First-principles data

Crystal  Symmetry  System  Theory  Remark  Result  experiment
La₃Hg₂  I4/mmm, No. 139  -  DFT (PBEsol)  -  average volume per atom 28.8 A^3/atom  -
InBiO₂  P6₃/mmc, No. 194  -  DFT (PBEsol)  -  D(E) averaged from about 0.2 eV below to about 0.2 eV above EF 0.144 states/eV per atom  -
wurtzite beryllium sulphide  P6₃mc, No. 186  at a pressure of 16 GPa  HSE06+BSE  -  ground-state direct-exciton binding energy 0.395 eV; n(589 nm) with excitonic effects 2.533  -
Hf₂CuIn  P4/mmm, No. 123  -  PET-OMat-S (machine-learned potential)  -  ΔHf -0.13 eV per atom  -
ordered Rb₀.₅K₀.₅Cl  Fm3̄m, No. 225  -  DFT-LDA  -  bulk elastic modulus 28 GPa  Rb0.5K0.5Cl (alloy, rock salt, Fm-3m): bulk modulus = 16.9 GPa (300 K, adiabatic, from single-crystal constants, resonance)
Be₃HgZn₂Te₆  P3m1, No. 156  -  DFT (r2SCAN)  -  hole effective mass mh* harmonically averaged over directions 0.398 m₀  -
FrPbF3  R3c  -  B3LYP+SOC  -  C44 5.88 GPa; VRH Poisson's ratio 0.376; longitudinal sound speed in the polycrystalline material 2.065 km/s; aggregate shear-wave velocity VS 0.921 km/s; θD^el 107.0 K  -
Lu₃C₂  P3̄m1, No. 164  -  DFT (PBEsol)  -  ρλ perpendicular to the c-axis 19.64 10⁻¹⁶ Ω m²; ρλ figure of merit for c-axis transport 65.89 10⁻¹⁶ Ω m²; VRH Poisson's ratio 0.258; longitudinal sound speed in the polycrystalline material 3.322 km/s; aggregate shear-wave velocity VS 1.897 km/s; θD^el 238.5 K  -
Mg₃S₂Se  Immm, No. 71  -  PET-OMAD-S (machine-learned potential)  -  bulk elastic modulus 74 GPa  -
Ti₅Si  R32, No. 155  -  DFT (r2SCAN)  -  D(E) averaged from about 0.2 eV below to about 0.2 eV above EF 0.799 states/eV per atom  -
SrAgZnGa  R3m, No. 160  -  RPA@r2SCAN  -  ΔHf -0.24 eV per atom  -
MgPd2Sb  Fm-3m  -  DFT (PBEsol)  without LO-TO splitting  highest Γ-point phonon frequency 235 cm-1  -
ZrPtAl  P63/mmc  -  SevenNet-0 (machine-learned potential)  -  ΔHf -0.98 eV per atom  -
HfCuGe  P6₃mc, No. 186  at the lattice parameters of HfCuSn  DFT (r2SCAN)  without LO-TO splitting  highest Γ-point phonon frequency 167 cm-1  -
Ag₂CoSnS₄  I4̄2m, No. 121  -  DFT (PBEsol)  not the ground state  average volume per atom 21.4 A^3/atom  -
MgAgAsO4  Cmcm  -  MS-B86bl  doubtful  hole effective mass mh* harmonically averaged over directions 2.321 m₀  -
TiCu₃S₄  I4̄2m, No. 121  -  DFT (PBEsol)  -  D(E) averaged from about 0.2 eV below to about 0.2 eV above EF 0.907 states/eV per atom; G_Hill 10.63 GPa; E_VRH 30.71 GPa; C11 97.70 GPa; C12 87.98 GPa; C13 86.72 GPa  -
NaGaGeSeS₃  P1, No. 1  -  DFT (r2SCAN)  -  calculated Eg 3.03 eV  -
Hf₃Te₂  I4/mmm, No. 139  +1.5% biaxial strain parallel to (001), zero out-of-plane strain  r2SCAN+D3(BJ)  -  average distance from each atom to its closest neighbor 2.956 Å; shortest bond length from Te to its first coordination sphere 2.947 Å; maximum distance from Te to its first-shell neighbors 2.991 Å  -
In2TeSeH2  P-6m2  -  DFT (PBEsol)  without LO-TO splitting  highest Γ-point phonon frequency 696 cm-1  -
4H-silicon carbide  -  (112̄0) biaxial strain, ε = -0.5%  PET-OMAD-S (machine-learned potential)  -  average volume per atom 10.3 A^3/atom  unstrained SiC (27-layer polytype, R3m): volume = 10.34 Å³/atom (diffraction)
CsCaSb  P4/nmm, No. 129  -  DD-RSH-CAM  -  calculated Eg 2.46 eV  -
Cd6S5Se  Pmm2  -  DFT (r2SCAN)  without LO-TO splitting  highest Γ-point phonon frequency 292 cm-1  -
ordered Cs₀.₂₅K₀.₂₅Rb₀.₅LiTe  I4mm, No. 107  (001) biaxial strain, ε = +0.75%  DFT (PBEsol)  -  average volume per atom 31.7 A^3/atom  -